First-principles data

LN-type zinc metatitanate was studied in DFT (r2SCAN), where its bulk modulus equals 195 GPa. CsCuAl2Te4 (Ama2) was studied in r2SCAN+rVV10, where its bulk modulus equals 20 GPa. Within r2SCAN+U, K2BaCu2O3 (Amm2) is found to have a bulk modulus of 48 GPa. Within r2SCAN+rVV10, Rb6PdGe4Cl24 (C2/m) is found to have a bulk modulus of 11 GPa. Within DFT (r2SCAN), Li2LaScHg2Sb4 (P-3m1) is found to have a bulk modulus of 51 GPa. Mn3ScO6 (P1) was studied in DFT (r2SCAN), where its bulk modulus equals 187 GPa. In the lab, ZrSiTe (P4/nmm) shows a bulk modulus of 40.9 GPa (single crystal, high-pressure single-crystal X-ray diffraction). Within r2SCAN+rVV10, zirconium silicon telluride (P4/nmm) is found to have a bulk modulus of 52 GPa. Na5Cu3Ti4O12 (C2/m) was studied in r2SCAN+U, where its bulk modulus equals 115 GPa. Within DFT (PBEsol), LiAl3Si6 (Pmma) is found to have a bulk modulus of 82 GPa. Within DFT (r2SCAN), Sr2La2HgZnTl2 (P-4m2) is found to have a bulk modulus of 42 GPa. CaGa2Al2As4 (P-3m1) was studied in DFT (r2SCAN), where its bulk modulus equals 67 GPa. AcGaO3 (Pm-3m) was studied in DFT (r2SCAN), where its bulk modulus equals 190 GPa. Within r2SCAN+rVV10, Ga3AsSe2 (P3m1) is found to have a bulk modulus of 38 GPa. Within DFT (r2SCAN), Po2Te (P4/mmm) is found to have a bulk modulus of 49 GPa. PbBiFeHfO6 (R3) was studied in r2SCAN+U, where its bulk modulus equals 113 GPa. Within r2SCAN+rVV10, Sb2TeSe2 (R3m) is found to have a bulk modulus of 34 GPa. ordered Ba0.5Sr0.5Cu2O2 (I-4m2) was studied in r2SCAN+U, where its bulk modulus equals 79 GPa. AgMn2InSe4 (I-4) was studied in r2SCAN+rVV10, where its bulk modulus equals 54 GPa. Within DFT (r2SCAN), Y2InGa3O9 (P63cm) is found to have a bulk modulus of 179 GPa. Ac2CrO6 (C2/c) was studied in r2SCAN+U, where its bulk modulus equals 98 GPa. GaAlP2 (I-42d) was studied in DFT (r2SCAN), where its bulk modulus equals 89 GPa. Within r2SCAN+rVV10, Li2Mg3Ge2Te6 (R-3m) is found to have a bulk modulus of 47 GPa. Within DFT (r2SCAN), Cs2BiSb (P21/c) is found to have a bulk modulus of 11 GPa. NaAg3Bi2Ni4V6O24 (C2/c) was studied in r2SCAN+U, where its bulk modulus equals 116 GPa.